crystal  symmetry  system  functional  remark  volume [Å³/atom]  experiment
Ba2SrCa  F-43m  -  HSE06 hybrid DFT  -  57.4  -
Cd4S4SeZn  R3m  +1.2% equibiaxial strain in (0001)  r2SCAN meta-GGA  -  25.2  -
Ag3BiS4  I-42m  -  r²SCAN+D4+SOC  -  24.6  -
SrCo2CuO4  P4/mmm  -  r2SCAN meta-GGA  doubtful  13.4  -
hafnium diantimonide  P4/nmm  -  DFT (PBEsol)  -  23.5  HfSb2 (Pnnm): volume 24.00 Å³/atom (diffraction)
Ni2O7PV  Cm  -  MACE-MPA-0 (machine-learned potential)  -  11.5  -
STeTl  P1  +1.5% equibiaxial strain in (001)  DFT (PBEsol)  -  29.2  -
CGaW2  Cm  -  SevenNet-0 (machine-learned potential)  -  13.4  -
beryllia  Pm-3n  at p = 15 GPa  Tersoff (force field)  -  9.0  BeO (P63mc) at ambient pressure: volume 6.90 Å³/atom (diffraction)
Sc3S4  I4/mmm  -  HSE06 hybrid DFT  -  19.5  -
sphalerite zinc telluride  -  at p = 4 GPa  PET-OMat-S (machine-learned potential)  -  27.3  ZnTe (F-43m) at ambient pressure: volume 28.08 Å³/atom (diffraction)
Ba2I2O2Zn  C2/m  -  r2SCAN meta-GGA  -  28.0  -